r²SCAN+D3(BJ) run on Ga₃P₂As in P3m1, ε_biax = -1.5% in the (0001) plane finished: calculated smallest direct gap = 1.888 eV
DFT (LDA) run on zincblende zinc monosulfide finished: calculated band gap = 1.89 eV [measured: band gap = 3.68 eV (zinc blende, direct, bulk)]
r²SCAN+rVV10 run on W6PbGe2P3 in Cmm2 finished: volume = 15.6 Å³/atom
DFT (r2SCAN) run on Pt₂CuIn in P4/mmm (remark: without LO-TO splitting) finished: highest zone-center phonon = 192 cm-1
DFT (r2SCAN) run on tantalum monoarsenide in I4₁md (remark: without LO-TO splitting) finished: highest zone-center phonon = 258 cm-1 [measured: highest zone-centre phonon = 261 cm⁻¹ (at room temperature, by polarised Raman scattering, on a single crystal)]
GFN1-xTB (tight binding) run on In₄GaP₄Sb in Imm2, at p = 1.5 GPa finished: volume = 26.2 Å³/atom
HSE12s+SOC run on Hf₂TiTe₆ in P3̄m1, ε_biax = +2% in the (0001) plane finished: calculated band gap = 0.00 eV
DFT (PBEsol) run on Mg₂Ga in P6̄2m finished: formation energy = -0.15 eV/atom [measured: Mg2Ga (P-62c): formation enthalpy = -27.2 kJ/mol (derived from measured fusion and liquid mixing enthalpies, fusion and mixing calorimetry)]
SCAN0 run on SrPbWO₆ in P312 finished: calculated band gap = 3.74 eV
DFT (PBEsol) run on BaLaCuSe₃ in Cmcm finished: electron effective mass = 0.69 m_e
DFT (PBEsol) run on LaAg₂Al₃ in P6/mmm finished: resistivity at 300 K = 18.4 μΩ cm
DFT (LDA) run on Sr3ZnO4 in Cmmm finished: calculated smallest direct gap = 1.812 eV
vdW-DF2 run on Zr₃C₂ in P3̄m1, ε_biax = +1.5% in the (112̄0) plane finished: volume = 16.9 Å³/atom
r²SCAN+D3(BJ)+SOC run on Ag₃TiF₇ in Cm (remark: doubtful) finished: hole mass (harmonic mean over directions) = 6.475 m_e
PET-MAD-S 1.6 (machine-learned potential) run on Zr₃ZnAl₂ in P4/mmm finished: volume = 18.9 Å³/atom
hybrid DFT (HSE06) run on thortveitite-type cobalt(II) pyroarsenate finished: lattice constant a = 6.577 Å, lattice constant b = 8.551 Å, lattice constant c = 4.793 Å, density = 4.791 g/cm³, mean distance to the nearest neighbour = 1.749 Å, β of the conventional cell = 102.5 °
DFT (r2SCAN) run on Ga₆AlN₇ in I4̄m2 finished: lowest optical phonon at the zone centre (negative if imaginary) = 101.8 cm⁻¹, mean lattice thermal conductivity at 300 K = 116.2 W/(m K), lattice thermal conductivity across the c axis at 300 K = 136.8 W/(m K), mean lattice thermal conductivity at 300 K with a single isotope of each element = 134.3 W/(m K)
DSH run on zincblende aluminium arsenide, +2% biaxial strain in (111), no Poisson relaxation finished: calculated smallest direct gap = 2.613 eV [measured: unstrained AlAs (zincblende, F-43m): smallest direct gap = 3.14 eV (300 K, transmission)]
SevenNet-0 (machine-learned potential) run on Cu2HgSnSe2Te2 in Fmm2 finished: lowest optical phonon at the zone centre (negative if imaginary) = 30.95 cm⁻¹
DFT (r2SCAN) run on ZrTi₂CdIn₂ in I4/mmm finished: density = 7.411 g/cm³, mean distance to the nearest neighbour = 3.004 Å, lattice constant a = 4.258 Å, lattice constant c = 26.16 Å, mean distance from the Cd site to its 12 nearest neighbours = 3.048 Å
DFT (r2SCAN) run on Zr₄Ti₃NbGe₄ in I4̄2m finished: volume = 18.2 Å³/atom
DFT (LDA) run on MnRh in Pm-3m finished: volume = 13.0 Å³/atom [measured: volume = 14.20 Å³/atom (diffraction)]
DFT (PBEsol) run on Na₂YBiTe₄ in P2/m finished: shear modulus (Hill average) = 17.84 GPa, Young's modulus (Hill average) = 44.85 GPa, highest zone-centre vibration of the computed cell = 171.2 cm⁻¹, Poisson's ratio (Hill average) = 0.257, longitudinal speed of sound in a polycrystal = 3.109 km/s, transverse speed of sound in a polycrystal = 1.778 km/s
PBEsol+D3(BJ) run on CsO₄I in F4̄3m (remark: doubtful) finished: hole mass (harmonic mean over directions) = 2.753 m_e
hybrid DFT (HSE06) run on BaPtSe in P63/mmc (remark: doubtful: it includes the strain energy of another functional's geometry) finished: formation energy = -1.36 eV/atom
r²SCAN+SOC run on Sc2HfVO in P4/mmm, on the lattice of Sc2HfNbO finished: density of states within about 0.2 eV of the Fermi level = 0.750 states/eV per atom, largest spin moment on one atom = 2.041 μB, largest orbital moment on one atom, in size = 0.097 μB
DFT (r2SCAN) run on HfGaAl in P4/nmm finished: resistivity from phonons at 300 K (in the basal plane) = 24.35 μΩ cm, resistivity from phonons at 300 K (along c) = 19.71 μΩ cm, electron-phonon coupling constant λ = 0.321, electrons' mean free path at 300 K = 8.714 nm
rVV10 run on La₂NiZn in Amm2, at p = 6 GPa finished: density of states within about 0.2 eV of the Fermi level = 0.975 states/eV per atom, mean Fermi velocity = 2.833 10⁵ m/s
hybrid DFT (HSE06) run on CaMgGe in P6₃/mmc finished: lowest optical phonon at the zone centre (negative if imaginary) = -79.76 cm⁻¹
DFT (r2SCAN) run on MgCd₂ZnSe₄ in R3m finished: volume = 26.6 Å³/atom
DFT (PBEsol) run on Al2B4AsP3Sb2 in Cm finished: formation energy = 0.02 eV/atom
r²SCAN+D3(BJ) run on diantimony tritelluride in Cm finished: lattice constant a = 7.356 Å, lattice constant b = 4.260 Å, lattice constant c = 10.85 Å, density = 6.279 g/cm³, mean distance to the nearest neighbour = 3.023 Å, mean distance from Sb to its 6 nearest neighbours = 3.091 Å [measured: Sb2Te3 (R-3m): density = 6.57 g/cm³]